DFT results

Within DFT (r2SCAN), SrIn₄ in Imma, no. 74 is found to have a volume of 28 Å³/atom.
Within DFT (r2SCAN), LiMgRh₃Zn in P-6, no. 174 is found to have a volume of 14 Å³/atom.
Cs₂CdF₄ in I4/mmm, no. 139 was studied in DFT (r2SCAN), where its volume equals 21 Å³/atom.
Within r2SCAN+rVV10, NaLi₃Zn₂I₈ in R-3m, no. 166 is found to have a volume of 31 Å³/atom.
Within rev-vdW-DF2, Sr2CdCl4F2 in P-4m2 is found to have a volume of 23 Å³/atom.
Nb₆Cu₄Ga₃ in C2/m, no. 12 was studied in DFT (r2SCAN), where its volume equals 15 Å³/atom.
Within DFT (r2SCAN), Cu₂InGaS₄ in I-42m, no. 121 is found to have a volume of 20 Å³/atom.
Measurements on Ag3Sn (Pmmn) find a volume of 18.49 Å³/atom (diffraction). Within DFT (r2SCAN), Ag₃Sn in Pmm2, no. 25 is found to have a volume of 19 Å³/atom.
Rb₂ThBr₆ in P2₁/c, no. 14 was studied in r2SCAN+rVV10, where its volume equals 37 Å³/atom.
Within DFT (r2SCAN), NiPd₂Be₃ in P4/mmm, no. 123 is found to have a volume of 10 Å³/atom.
Within DFT (PBEsol), BiCuO₂ in P2/c, no. 13 is found to have a volume of 18 Å³/atom.
Within DFT (r2SCAN), HgBe₂F₆ in C2/c, no. 15 is found to have a volume of 13 Å³/atom.